Simulation summary

optB88-vdW+SOC gives MnPt3 in P4/mmm (ε_biax = +2.4% in the (001) plane) a net moment of 0.00 μB per atom. Experimentally, unstrained MnPt3 (Pm-3m) has a saturation moment per atom of 1.01 μB.

r2SCAN predicts that Sr4Ga3Ge in Pmm2 has a density of states within about 0.2 eV of the Fermi level of 0.669 states/eV per atom.